First-principles data

At the HSE06 level, triclinic SnCaSrGeSe4 (P1) shows an atomic volume of 28.2 Å³/atom.
At the PBEsol level, CaTe (Pm-3m) (at 0.5 GPa) shows an atomic volume of 28.6 Å³/atom. Measurements on CaTe (Fm-3m) at ambient pressure find a volume of 31.93 Å³/atom (diffraction).
According to HSE06, Ti5Fe4Ni (P4/mmm) has an atomic volume of 12.7 Å³/atom.
At the PBEsol level, Rb2MnI6 (Fm-3m) shows an atomic volume of 37.5 Å³/atom.